Formula  Space group  Case  Theory  Remark  Electron affinity χ [eV]  expt.
monoclinic TmNaS2O8(010) slab  P2_1/m, no. 11  6.9 Å thick film  DFT-PBEsol  -  6.75  -
hexagonal MnCsBr3(10-10) slab  P6_3/mmc, no. 194  6.5 Å thick film  DFT-HSE06  not the ground state  1.84  -
rhombohedral AlYCO(11-20) slab  R-3m, no. 166  5.2 Å thick film  DFT-PBEsol  -  3.03  -
monoclinic HgTeSe2  C2/m, no. 12  atomically thin sheet, 5 monolayers  DFT (LDA)  -  4.72  -
monoclinic Mn3Cd2O8(110) slab  C2/m, no. 12  10.0 Å thick film  DFT-HSE06  not the ground state  4.32  -
monoclinic BiSeI  P2_1/m, no. 11  atomically thin sheet, 1-layer  PBEsol+D3(BJ)  -  4.59  BiSeI (Pnma): electron affinity 4.1 eV (film, UPS ionisation energy minus the measured optical gap)
SiBiTe3  -  atomically thin sheet  r2SCAN+D4  -  3.78  -
triclinic HgSnS2(100) slab  P-1, no. 2  7.5 Å thick film  DFT (LDA)  doubtful: this method may have relaxed the cell to another structure than the given one  4.67  -
Rb2CdSnCl6  R-3  (10-10) surface, 6.6 Å film  rVV10  -  3.37  -
orthorhombic NbAgCs2S4(010) slab  Fddd, no. 70  7.0 Å thick film  DFT-PBEsol  -  2.53  -
CdHg2Zn2Se5  I-4m2  (100) surface, 6.3 Å film  DFT-PBEsol  -  4.31  -
monoclinic CrLa2O6(001) slab  C2/c, no. 15  8.0 Å thick film  r2SCAN+rVV10  -  2.93  -
orthorhombic ordered ZnS0.6Se0.4(100) slab  Imm2, no. 44  3.9 Å thick film  DFT-HSE06  -  2.87  -
HgTlCl  P4/nmm  (100) surface, 4.4 Å film  DFT-HSE06  -  2.72  -
trigonal Si4CGe3(11-20) slab  P3m1, no. 156  3.7 Å thick film  DFT-r2SCAN  -  4.40  -
In5N2AsSb2  Cm  (010) surface, 4.0 Å film  N12  -  3.31  -